First-principles data

With PBEsol, we obtain for NiCo6Pt [P-6m2] a volume of 11.0 Å³/atom.

Calculations on K2AlH5 [No. 123] with HSE06 yield a volume of 15.5 Å³/atom.

With r2SCAN+D3(BJ), we obtain for InSeCl7 [No. 1] a volume of 28.1 Å³/atom.

Calculations on Pt [R-3m] with CHGNet 0.3.0 (machine-learned potential) yield a volume of 15.7 Å³/atom. In the lab, Pt (Fm-3m) shows a volume of 15.08 Å³/atom (diffraction).

With r2SCAN, we obtain for Ba2LaRuO6 [No. 148] a volume of 15.7 Å³/atom. As measured, Ba2LaRuO6 (P-1) has a volume of 15.59 Å³/atom (diffraction).

Calculations on C4H12Br4CuN2 [C2/c] with SevenNet-0+D3(BJ) (machine-learned potential) (remark: doubtful: it relaxed to a cell whose proportions differ from the given one's by over 8%) yield a volume of 12.0 Å³/atom.

With SevenNet-l3i5+D3(BJ) (machine-learned potential), we obtain for CsCuIrCl6 [No. 149] a volume of 28.5 Å³/atom.

Calculations on AgH4WNTe4 [I-4] with rev-vdW-DF2 yield a volume of 21.5 Å³/atom.

With PBEsol, we obtain for Ti4SiC2N3 [No. 160] a volume of 9.3 Å³/atom.

With PET-OMAD-S (machine-learned potential), we obtain for La2Cu2Au3 [C2/m] (at 2 GPa) a volume of 19.7 Å³/atom.

Calculations on MgMnRu2 [R-3m] with HSEsol (remark: doubtful) yield a volume of 13.9 Å³/atom.

With PET-OMat-S (machine-learned potential), we obtain for NiRhCu6 [No. 123] a volume of 12.0 Å³/atom.

With r2SCAN, we obtain for CsTcF6 [No. 166] (remark: doubtful: two programs disagree under PBEsol) a volume of 17.9 Å³/atom.

Calculations on SbO2IF8 [No. 14] with r2SCAN+D3(BJ) (remark: doubtful) yield a volume of 13.7 Å³/atom. As measured, it has a volume of 14.60 Å³/atom (diffraction).

Calculations on Ta3Co5 [No. 65] (at 16 gigapascals) with EAM (force field) (remark: doubtful: it relaxed to a cell whose proportions differ from the given one's by over 8%) yield a volume of 12.2 Å³/atom.

Calculations on SnZnTe2 [No. 186] with r2SCAN+rVV10 yield a volume of 33.1 Å³/atom.